- EuPd$_6$Bi (Cmmm, orthorhombic): PBEsol volume per atom 17.0 Å³ per atom
- C$_7$H$_6$N$_4$Te (P$\bar{1}$, triclinic): rVV10 (remark: doubtful: the cell isn't fully relaxed) lowest zone-centre optic mode frequency (negative when imaginary) 24.04 cm-1
- TaAsS (Immm, orthorhombic): HSE06 ΔH$_f$ -0.73 eV/atom
- C$_{14}$H$_{10}$Br$_2$ (P2$_1$/c, monoclinic), pressure: 1.5 GPa: HSE06+D3 (remark: doubtful: the result may have an error that comes from the set-up or the analysis) electron band mass 2.25 m₀
- Nb$_3$Si$_2$ (P4/mbm, tetragonal), (100) plane strained biaxially by -1.6%: r²SCAN lattice constant c 3.447 Å, calculated density 7.156 g cm⁻³, avg. NN distance r$_{NN}$ 2.522 Å, minimum first-shell distance around Nb 2.576 Å, distance from niobium to the furthest atom in its first coordination sphere 2.671 Å, strain along the (100) plane normal 1.291 %
- V$_5$Pt$_7$ (C2/m, monoclinic): PET-OMat-S (machine-learned potential) ΔH$_f$ -0.54 eV/atom
- reidite (ZrSiO$_4$): r²SCAN (remark: doubtful) electron band mass 3.80 m₀
- Zr$_6$O$_2$N (P$\bar{3}$1m, trigonal): PBEsol C$_{33}$ 323.0 GPa, C$_{44}$ 71.31 GPa, ν$_{VRH}$ 0.280, speed of sound (longitudinal, polycrystalline) 6.455 km s⁻¹, aggregate shear-wave velocity V$_S$ 3.566 km s⁻¹, Debye temperature from elastic constants 471.2 K
- CaMgZnSi$_2$ (I$\bar{4}$m2, tetragonal): HSE06 ΔH$_f$ -0.29 eV/atom
- SbP$_5$ (Cm, monoclinic), (001) plane strained biaxially by -3%: r2SCAN+D3(BJ) volume per atom 19.6 Å³ per atom
- rhombohedral cesium iridium sulfide CsIrS2 (R3m, rhombohedral): RPA@PBEsol (remark: doubtful: it includes the strain energy of another functional's geometry) ΔH$_f$ -0.83 eV/atom
- BiSeI (P2$_1$/m, monoclinic): DD-RSH-CAM calculated bandgap energy 1.98 eV [measured: BiSeI (Pnma): optical gap = 1.32 eV (light polarised E perpendicular to c)]
- Ti$_2$RuNiBi$_2$ (I$\bar{4}$2d, tetragonal), (001) plane strained biaxially by +0.8%: r²SCAN calculated bandgap energy 0.39 eV
- Ni3InSnS2 (R-3m), +1.5% biaxial strain in the (0001) plane: PET-MAD-S 1.6 (machine-learned potential) E(ε) − E(0) 3.051 meV atom⁻¹, direction-averaged in-plane stress σ$_{ip}$ (positive for tension) 1.984 GPa
- TaCo2 (Fd-3m), +1.5% biaxial strain in the (001) plane: PBEsol average DOS within approximately ±0.2 eV of the Fermi level 1.412 states/eV per atom, electron spin polarization in an energy window around E$_F$ -19.17 %, maximum site-projected spin moment 0.336 μB, E(ε) − E(0) 7.400 meV atom⁻¹, direction-averaged in-plane stress σ$_{ip}$ (positive for tension) 6.302 GPa
- NbW3Se5Te3 (P3m1), +3% uniaxial strain along [0001], other dimensions held: optB88-vdW calculated bandgap energy 0.00 eV
- C$_4$H$_5$F$_3$O$_3$ (P$\bar{1}$, triclinic), pressure: 6 GPa: MS-PBEl calculated bandgap energy 5.36 eV
- Si$_2$HCl$_5$ (P2$_1$/c, monoclinic), pressure: 0.5 GPa: HSE06+D3(BJ) calculated minimum direct band gap 6.008 eV, reciprocal of the direction-averaged inverse hole effective mass 2.606 m₀
- Sr$_2$ZrPbO$_6$ (P2$_1$/c, monoclinic): PBEsol electron band mass 0.48 m₀
- YHfIr$_2$ (P4/mmm, tetragonal): WC average DOS within approximately ±0.2 eV of the Fermi level 0.702 states/eV per atom, average electron speed at the Fermi level 3.953 10⁵ m/s
- C28H26Ge2 (P-1): rVV10 (remark: doubtful: two programs disagree under rVV10) electron band mass 2.65 m₀
- Cd6TeS5 (P31m): PBEsol calculated density 5.085 g cm⁻³, avg. NN distance r$_{NN}$ 2.546 Å, cell parameter a 7.278 Å, lattice constant c 6.851 Å, mean distance between the cadmium site and the 4 closest atoms 2.576 Å
- gamma-Cu3Sn (Fm-3m), at 8 GPa: AM05 volume per atom 13.1 Å³ per atom [measured: Cu3Sn (Cmcm) at ambient pressure: volume = 14.27 Å³/atom (293 K, diffraction)]
- wurtzite MnTe, (10$\bar{1}$0) plane strained biaxially by -2%: PBEsol (remark: not the ground state) average DOS within approximately ±0.2 eV of the Fermi level 0.661 states/eV per atom, average electron speed at the Fermi level 1.438 10⁵ m/s, electron spin polarization in an energy window around E$_F$ -68.25 %, maximum site-projected spin moment 4.267 μB, E(ε) − E(0) 3.795 meV atom⁻¹, direction-averaged in-plane stress σ$_{ip}$ (positive for tension) -0.895 GPa [measured: unstrained MnTe (NiAs type, P63/mmc): ordered moment = 5 μB (for Mn)]
- titanite-type CaGe2O5 (C2/c), +5.4% shear strain between [100] and [010]: HSE06 calculated bandgap energy 4.61 eV
- NiSi$_2$P$_3$ (Imm2, orthorhombic), [001] axis strained uniaxially by +1.5%: PBEsol volume per atom 17.1 Å³ per atom
- TaV$_5$Rh$_2$ (P$\bar{4}$m2, tetragonal): HSE06 calculated bandgap energy 0.00 eV
- AgInSe$_2$ (P3m1, trigonal): WC volume per atom 27.6 Å³ per atom [measured: AgInSe2 (I-42d): volume = 27.00 Å³/atom (diffraction)]
- In$_3$BAl$_2$Sb$_6$ (Pmm2, orthorhombic): PET-MAD-S 1.6 (machine-learned potential) shear modulus (VRH average) 25.05 GPa, VRH-averaged elastic modulus E 64.46 GPa, ν$_{VRH}$ 0.287, Vickers hardness H$_V$ from an empirical formula 3.783 GPa, speed of sound (longitudinal, polycrystalline) 3.979 km s⁻¹, aggregate shear-wave velocity V$_S$ 2.176 km s⁻¹
- CdZnS2 (Pna21): PET-MAD-S 1.6 (machine-learned potential) volume per atom 22.3 Å³ per atom
- Ga$_3$Al$_3$P$_4$As$_2$ (P3m1, trigonal): PET-OMAD-S (machine-learned potential) bulk modulus B 75 GPa
- NbRuO$_4$ (Cmmm, orthorhombic), in the unit cell of NbGeO$_4$: PBEsol+SOC calculated bandgap energy 0.00 eV